TPSS gives CaMgTi4O8 (space group Amm2) (remark: doubtful: it includes the strain energy of another functional's geometry) a ΔE_mix vs. Cmcm CaTi2O4 and Cmcm MgTi2O4 of 10.32 meV/atom.

DFT-PBEsol predicts that trigonal Te (space group P3121) has a mean atomic volume of 33.1 Å³/atom. As measured, Te (P3121) has a volume of 33.77 Å³/atom (diffraction).

DFT-r2SCAN gives the (100) surface of ordered Mo0.5W0.5Si2 (space group No. 65) (4.5 Å thin film) an electronic DOS in a window of about ±0.2 eV centered on the Fermi energy of 0.603 states/eV per atom.

DFT-r2SCAN gives the (11-20) surface of Ga2AlAs3 (space group P3m1) (10.0 Å film) an E_surf of 0.77 J/m².